## rhombohedral Ga2BiScO6 (space group R3, #146)
SevenNet-0+D3(BJ) (machine-learned potential) results
remark: without LO-TO splitting
highest zone-center phonon: 648 cm⁻¹

## CdZnO2 (space group P-4m2), +4.5% shear strain between [110] and [001]
WC results
remark: without LO-TO splitting
highest zone-center phonon: 508 cm⁻¹

## orthorhombic GaInPSb (space group Pmm2, #25), -0.8% biaxial strain in the (001) plane
PET-OMAD-S+D3(BJ) (machine-learned potential) results
remark: without LO-TO splitting
highest zone-center phonon: 315 cm⁻¹

## tetragonal PbSnNa2I6 (space group P4/mmm, #123)
PET-OMAD-S (machine-learned potential) results
remark: without LO-TO splitting
highest zone-center phonon: 124 cm⁻¹

## tetragonal ordered InP0.5As0.5 (space group P-4m2, #115)
PET-OMat-S (machine-learned potential) results
remark: without LO-TO splitting
highest zone-center phonon: 282 cm⁻¹

## hexagonal ordered GaSe0.5S0.5 (space group P-6m2, #187)
PBE+D3(BJ) results
remark: without LO-TO splitting
highest zone-center phonon: 340 cm⁻¹
measured: GaSe0.5S0.5 (alloy, layered hexagonal, P63/mmc): highest zone-centre phonon = 340 cm⁻¹ (Raman spectroscopy)

## wolframite-type zinc tungstate, +0.75% uniaxial strain along [100]
PBEsol results
remark: without LO-TO splitting
highest zone-center phonon: 876 cm⁻¹
measured: unstrained ZnWO4 (wolframite, monoclinic, P2/c): highest zone-centre phonon = 908 cm⁻¹ (powder, 300 K, Raman scattering)

## rhombohedral ordered Ga0.5Al1.5O3 (space group R3, #146)
PBEsol results
remark: without LO-TO splitting
highest zone-center phonon: 718 cm⁻¹

## cubic HgMnNi2 (space group Fm-3m, #225)
PBEsol results
remark: without LO-TO splitting
highest zone-center phonon: 227 cm⁻¹

## rhombohedral AlLaH6 (space group R-3m, #166), +1% biaxial strain in the (0001) plane, other dimensions held
MACE-MPA-0+D3(BJ) (machine-learned potential) results
remark: without LO-TO splitting
highest zone-center phonon: 1631 cm⁻¹

## MgSnO3 (space group R3c), -2% uniaxial strain along [0001]
rigid-ion Morse (force field) results
remark: without LO-TO splitting
highest zone-center phonon: 808 cm⁻¹

## trigonal Zr2HfS6 (space group P-3m1, #164)
PBEsol results
remark: without LO-TO splitting
highest zone-center phonon: 324 cm⁻¹

## tetragonal TiPbO2Te (space group P4mm, #99)
PBEsol results
remark: without LO-TO splitting
highest zone-center phonon: 419 cm⁻¹

## rhombohedral ordered Si0.5Ge0.5 (space group R-3m, #166), +1% biaxial strain in the (0001) plane
Tersoff (force field) results
remark: without LO-TO splitting
highest zone-center phonon: 493 cm⁻¹
measured: Si0.5Ge0.5 (diamond-type random alloy, Fd-3m): highest zone-centre phonon = 490 cm⁻¹ (film, 300 K, Raman scattering)

## BiAgPCl, atomically thin sheet, -1% biaxial strain in its plane
LDA results
remark: without LO-TO splitting
highest zone-center phonon: 318 cm⁻¹

## alpha-LiAlO2 (space group R-3m)
PET-OMat-S (machine-learned potential) results
remark: without LO-TO splitting
highest zone-center phonon: 698 cm⁻¹